Computed values

Task: estimate the LDA result for Fe2CoNi [P4/mmm] (remark: doubtful).
Answer: D(E) averaged from about 0.4 eV below to about 0.4 eV above E_F 1.231 states/eV per atom

Q: What does LDA give for rhombohedral PbSnSTe (112̄0) [R3m] (8.8 Å film)?
A: The IP is 4.7 eV.

Q: What does PBE give for orthorhombic CrNiTe₂ (010) [Imm2] (17.1 Å film)?
A: The mean nearest-neighbor separation is 2.649 angstrom, the geometric slab thickness excluding atomic radii is 16.86 angstrom and the shortest nearest-neighbor distance is 2.580 angstrom.

Task: estimate the r2SCAN result for the (110) surface of MgTe [F-43m] (11.5 Å film).
Answer: calculated min. direct gap 3.012 eV
Experimentally, bulk MgTe (F-43m) has a band gap of 3.6 eV.